First-principles data

Ga2AlPAs2 in C2, monoclinic, +2.25% biaxial strain in the (001) plane; HSE06@PBE; theoretical smallest direct gap 1.758 eV
cadmium manganite (CdMn2O4) in Fddd, orthorhombic; WC (remark: doubtful: it includes the strain energy of another functional's geometry); formation energy -1.7 eV per atom
NiCo3 in Pm-3m; MEAM (force field); volume 11 Å³ per atom
SnMgSeTe in P3m1, trigonal; GGA-PBE; hole mass (harmonic mean over directions) 0.215 m_e
Ge3BrI5 in P3m1, trigonal; r2SCAN+rVV10; formation energy -0.6 eV per atom
Cs2NaBiI6 in Fm-3m, -0.75% biaxial strain in the (111) plane; GGA-PBE; volume 49 Å³ per atom
M-type lutetium tantalate in C2/c, monoclinic; GGA-PBE; theoretical band gap 4.1 eV
ZnGa6SiN8 in Pm, monoclinic; GGA-PBEsol; density 5.829 g/cm³; mean distance to the nearest neighbour 1.884 Å; lattice constant a 5.505 Å; lattice constant b 3.140 Å; lattice constant c 10.28 Å; β of the conventional cell 90.25 °
NbWO5 in Pmmm, orthorhombic; GGA-PBE; formation energy -2.4 eV per atom
antifluorite magnesium plumbide; r²SCAN; lattice constant a 6.823 Å; density 5.349 g/cm³; mean distance to the nearest neighbour 2.954 Å; vs expt.: a = 6.86 Å, density = 5.1 g/cm³ (antifluorite)
CoCu3 in Pmmm, orthorhombic; GGA-PBE; density of states within about 0.2 eV of the Fermi level 0.859 states/eV per atom; mean Fermi velocity 2.940 10⁵ m/s; spin polarisation near the Fermi level -64.68 %; largest spin moment on one atom 1.614 μB
MgZn3O4 in Pmm2, orthorhombic; GGA-PBEsol; lattice constant a 3.236 Å; lattice constant b 6.451 Å; lattice constant c 4.539 Å; density 4.985 g/cm³; mean distance to the nearest neighbour 1.970 Å; shortest distance from Mg to its first shell of neighbours 1.961 Å
Re2S3Te in P3m1; r²SCAN; density of states within about 0.2 eV of the Fermi level 0.558 states/eV per atom; spin polarisation near the Fermi level 21.67 %; largest spin moment on one atom 0.729 μB
PtCoGeSi in P4mm, tetragonal; PET-OMat-S (machine-learned potential); elastic constant C44 80.87 GPa; Poisson's ratio (Hill average) 0.356
orthorhombic tridymite (silica) in C222_1, orthorhombic, +2% biaxial strain in the (001) plane, other dimensions held; GGA-PBE (remark: without LO-TO splitting); highest zone-center phonon 1215 cm⁻¹; vs expt.: unstrained SiO2 (P42/mnm): highest zone-centre phonon = 966.2 cm⁻¹ (Raman)
DyNi2Ge in Pnma; GGA-PBE; lattice constant a 7.122 Å; lattice constant b 6.492 Å; lattice constant c 5.499 Å
In4P3As in Cm, monoclinic; GFN1-xTB (tight binding); shear modulus (Hill average) 22.32 GPa; Young's modulus (Hill average) 59.95 GPa; Poisson's ratio (Hill average) 0.343; Vickers hardness (empirical estimate) 3.370 GPa; longitudinal speed of sound in a polycrystal 4.394 km/s; transverse speed of sound in a polycrystal 2.148 km/s
HfVS4 in P2_1/c, monoclinic; GGA-PBEsol; density of states within about 0.4 eV of the Fermi level 0.440 states/eV per atom; spin polarisation near the Fermi level 70.35 %; largest spin moment on one atom 0.936 μB
SnGeSb4Se8 in Cm, monoclinic; HSE06@PBE; theoretical smallest direct gap 0.507 eV
HgMgS2 in P3m1; GGA-PBEsol (remark: doubtful); mean electronic relative permittivity 6.728
In2BiBr in Imm2, orthorhombic, +2.25% biaxial strain in the (001) plane; GGA-PBEsol; longest distance from Br to its first shell of neighbours 3.080 Å; strain normal to the (001) plane -2.286 %
tin disulfide (SnS2) in P6_3/mmc, hexagonal; DFT-LDA; volume 21 Å³ per atom
TaWSe4 in P-6m2, hexagonal; r2SCAN+rVV10; density of states within about 0.2 eV of the Fermi level 0.408 states/eV per atom
Ti2S3Se in P3m1, trigonal, -2.4% biaxial strain in the (0001) plane; PBE+D3(BJ); density of states within about 0.2 eV of the Fermi level 0.288 states/eV per atom; energy relative to the unstrained cell 11.47 meV/atom; mean in-plane stress, positive in tension -3.943 GPa
TiWO5 in Pmc2_1, orthorhombic; HSEsol; theoretical smallest direct gap 2.005 eV
Zr2Ni in I4/mcm, tetragonal, +2.4% biaxial strain in the (001) plane, other dimensions held; DFT-LDA; mean distance to the nearest neighbour 2.684 Å; shortest distance from Zr to its first shell of neighbours 2.753 Å; longest distance from Zr to its first shell of neighbours 3.452 Å
Al4P3Sb in Amm2, orthorhombic; GGA-PBE; volume 23 Å³ per atom
Ti2Cd in I4/mmm, tetragonal, at 1.5 GPa; GGA-PBE; mean Fermi velocity 2.761 10⁵ m/s
GeSi3 in P2_1/m, monoclinic; GGA-PBEsol; lowest optical phonon at the zone centre (negative if imaginary) 64.59 cm⁻¹
AlBP2 in Amm2, orthorhombic; rVV10; hole mass (harmonic mean over directions) 0.744 m_e
cubic lanthanum aluminate in Pm-3m, cubic, +3% uniaxial strain along [111], other dimensions held; GGA-PBEsol; theoretical band gap 3.3 eV; vs expt.: unstrained LaAlO3 (R-3c): band gap = 5.6 eV (single crystal, optical measurement)
BeGeCTe in I2_12_12_1, orthorhombic, +3% biaxial strain in the (010) plane; GGA-PBEsol; volume 17 Å³ per atom